First-principles data

Experimentally, unstrained MnGe (cubic B20 (FeSi type), P213) has a saturation moment per atom of 1 μB (ceramic, high-field magnetisation). r²SCAN+rVV10 gives MnGe in P6/mmm, no. 191 (constrained to the MnSn lattice) a net spin moment of 1.74 μB per atom.
AM05 gives Mn2InSn in P4/mmm, no. 123 (remark: not the ground state) a net spin moment of 1.47 μB per atom.
HSE predicts that Co4Ga3Ge in P4/mmm, no. 123 has a net spin moment of 0.42 μB per atom.
GGA-PBEsol gives WCo3Cu2 in P4/mmm, no. 123 a net spin moment of 0.36 μB per atom.